Simulation summary

ordered BaYAgSe0.5S2.5 (Cm, monoclinic) by PBEsol (remark: doubtful) => mean electronic relative permittivity 7.272, long-wavelength refractive index (mean over directions) 2.697
AgAlO2 (P63/mmc), +0.75% uniaxial strain along [1-100] by r2SCAN (remark: without LO-TO splitting) => highest zone-center phonon 804 cm-1 [experiment: unstrained AgAlO2 (3-layer polytype, R-3m): highest zone-centre phonon = 711 cm⁻¹ (powder, Raman)]
PdAlSb (F-43m, cubic) by PBEsol => lowest optical phonon at the zone centre (negative if imaginary) 166.7 cm⁻¹
MnCr2CuN (P4/mmm, tetragonal) by PBEsol => formation energy -0.16 eV/atom
ScZnAsO (P4/nmm, tetragonal) by PET-MAD-S 1.6 (machine-learned potential) => bulk modulus 84 GPa
Sn4GeSe6 (C2/m, monoclinic) by AM05 (remark: doubtful: it includes the strain energy of another functional's geometry) => energy of mixing from Sn5Se6 and Ge5Se6 in the C2/m structure 4.352 meV/atom
Ir3Rh (Pm-3m) by r2SCAN => lowest optical phonon at the zone centre (negative if imaginary) 141.0 cm⁻¹, electron-phonon coupling constant λ 0.441, electrons' mean free path at 300 K 7.490 nm
ordered Sr0.75Ca0.25S (Pm-3m, cubic) by HSE06+BSE => refractive index at 589 nm with excitons 2.365
ordered Ge0.5Si0.5O2 (I4_1md, tetragonal), uniaxial [110] strain of +2% by HSE06 => computed band gap 5.24 eV
CaHgI2 (R-3m), +3% biaxial strain in the (11-20) plane by HSE06 => computed smallest direct gap 4.204 eV
ordered Cd0.25Hg0.5Zn0.25Te (P-4m2, tetragonal), (110) biaxial strain, ε = -2% by r2SCAN => computed band gap 0.34 eV
ordered In0.75Al0.25Sb (Pmm2, orthorhombic) by r2SCAN+SOC => computed band gap 0.26 eV
Fe3PdP (Pm-3m) by PBEsol => lowest optical phonon at the zone centre (negative if imaginary) -127.5 cm⁻¹
Ba2CuAu (P6_3/mmc, hexagonal), uniaxial [1-100] strain of +0.75% by HSE06 => computed band gap 0.00 eV
Al8In (I4/mmm, tetragonal) by PET-OMat-S (machine-learned potential) => elastic constant C44 19.77 GPa, Poisson's ratio (Hill average) 0.370, longitudinal speed of sound in a polycrystal 5.078 km/s, transverse speed of sound in a polycrystal 2.305 km/s, elastic Debye temperature 296.6 K
Y4Au3Li (P4/mmm), -1.2% biaxial strain in the (001) plane by r2SCAN => lattice constant a 3.585 Å, lattice constant c 14.59 Å, density 8.440 g/cm³, mean distance to the nearest neighbour 3.070 Å, shortest distance from Li to its first shell of neighbours 3.226 Å, longest distance from Li to its first shell of neighbours 3.621 Å
Ti2Cd (C2/m, monoclinic) by PET-MAD-S 1.6 (machine-learned potential) => volume 18.2 Å³/atom [experiment: Ti2Cd (I4/mmm): volume = 18.36 Å³/atom (diffraction)]
La6Cu3Ni (Amm2, orthorhombic), uniaxially strained by +1% along [010], zero transverse strain by r2SCAN+SOC (remark: doubtful) => density of states within about 0.2 eV of the Fermi level 0.964 states/eV per atom
ordered Ga0.75Al0.25P0.5Sb0.5 (Cmm2, orthorhombic) by SevenNet-0 (machine-learned potential) (remark: without LO-TO splitting) => highest zone-center phonon 367 cm-1
MgIn8 (I4/mmm, tetragonal) by PBEsol (remark: doubtful) => density of states within about 0.2 eV of the Fermi level 0.397 states/eV per atom
ordered Rb1.5K0.5S (P-4m2, tetragonal) by PBEsol => bulk modulus 18 GPa
Zr8Co2NiPd (P422, tetragonal) by MS-PBEl => density of states within about 0.4 eV of the Fermi level 1.196 states/eV per atom
VMnGa (I4mm, tetragonal) by LDA => lowest optical phonon at the zone centre (negative if imaginary) 195.9 cm⁻¹
TiMoCu2 (Imm2, orthorhombic) by PBEsol+DMFT => largest lasting moment of a d shell in the paramagnet 0.291 μB, largest instantaneous moment of a d shell 1.802 μB, mass enhancement of the quasiparticles 1.193
Ti2Co (I4/mmm, tetragonal) by rev-vdW-DF2 => lowest optical phonon at the zone centre (negative if imaginary) 184.9 cm⁻¹
ZrAgSn (P6_3mc, hexagonal) by MACE-MPA-0 (machine-learned potential) => shear modulus (Hill average) 45.76 GPa, Young's modulus (Hill average) 116.7 GPa, elastic constant C11 165.6 GPa, elastic constant C12 75.62 GPa, elastic constant C13 63.27 GPa, elastic constant C33 89.70 GPa
CrB-type YGe, uniaxial [100] strain of -2.4% by r2SCAN => computed band gap 0.00 eV [experiment: unstrained YGe (Cmcm): band gap = 0 eV (metallic, no gap)]
CrIr3 (Pm-3m), +0.75% biaxial strain in the (110) plane by r2SCAN => volume 13.9 Å³/atom
wurtzite BP by HSE06 => lattice constant a 3.183 Å, lattice constant c 5.277 Å, density 2.997 g/cm³, mean distance to the nearest neighbour 1.954 Å, mean distance from P to its 4 nearest neighbours 1.959 Å [experiment: BP (cubic, F-43m): density = 2.9 g/cm³ (298 K)]
ordered In0.2Ga0.8P0.6As0.4 (I-4m2, tetragonal) by r2SCAN => computed smallest direct gap 1.298 eV
Cd4S3Se (Pmm2) by DD-RSH-CAM => computed smallest direct gap 2.302 eV
MgZrIrIn (F-43m), +3% biaxial strain in the (001) plane by r2SCAN => lowest optical phonon at the zone centre (negative if imaginary) 119.4 cm⁻¹